At the MN12-SX level, KBe₂BO₃F₂ (R32) shows a calculated E_g (direct) of 7.680 eV. Measurements on it find an optical gap of 8.45 eV (UV absorption edge).